crystal & symmetry & system & method & remark & calculated band gap [eV] & lab value \\
\hline
K2PbSb2 & Ibam & - & HISS & - & 0.72 & - \\
NbTi2Mo5 & I4/mmm & - & HISS & - & 0.00 & - \\
Sr2PdCu & R3m & -3% biaxial strain in the (11-20) plane & HSE06 & - & 0.00 & - \\
GaAl2As3 & I-4m2 & at 2 GPa & HSE06 & - & 2.05 & - \\
NiPtBr6 & R-3 & - & r2SCANh & not the ground state & 1.46 & - \\
Ba2SrZn3O6 & C2 & - & r2SCAN & - & 2.80 & - \\
NbSO & Pm & - & HSE06+D3(BJ) & - & 0.00 & - \\
AgIr7 & P4/mmm & -1% biaxial strain in the (110) plane & HSE12s+SOC & - & 0.00 & - \\
Cs2LiInCl6 & P-3m1 & - & r2SCAN & - & 4.24 & - \\
Hf2ZrSe4Te2 & P3m1 & at 2 GPa & mBEEF & - & 0.00 & - \\
Zr4PdLi & P4/mmm & - & HSE06 & - & 0.00 & - \\
LaY3O6 & Cm & - & HSE06 & - & 5.53 & - \\
MgGaAlSeS2Te & P1 & -1.6% biaxial strain in the (001) plane & PBEsol & - & 2.02 & - \\
KLaZr2O6 & Imm2 & - & BEEF-vdW & - & 3.65 & - \\
CoNi2Mn & R-3m & - & HSE06 & - & 0.00 & - \\
Hf2Mn3Fe & R-3m & +2% uniaxial strain along [0001], other dimensions held & HSE06 & - & 0.00 & - \\
ZrTiZnN & P2/m & - & AM05 & - & 0.00 & - \\
HfAl2 & P6/mmm & on the lattice of YAl2 & r2SCAN & - & 0.00 & - \\
Rh2CuAl9 & P-3m1 & - & HSE12s & - & 0.00 & - \\
kesterite Cu2ZnSnSe4 & I-4 & -2% uniaxial strain along [001] & r2SCAN & doubtful: the gap is so narrow that the bands may be crossed or inverted & 0.05 & unstrained Cu2ZnSnSe4 (tetragonal (kesterite or stannite), I-4): band gap 0.95 eV (300 K, spectroscopic ellipsometry) \\
BTe & R-3m & - & HSE06+D3(BJ) & - & 2.09 & - \\
Ga2BP3 & P3m1 & +1.2% uniaxial strain along [0001] & PBEsol & - & 0.69 & - \\
PdAu5 & Cmmm & - & r2SCAN+rVV10 & - & 0.00 & - \\
Li2InGaSe4 & I-4 & - & TASK & - & 3.28 & - \\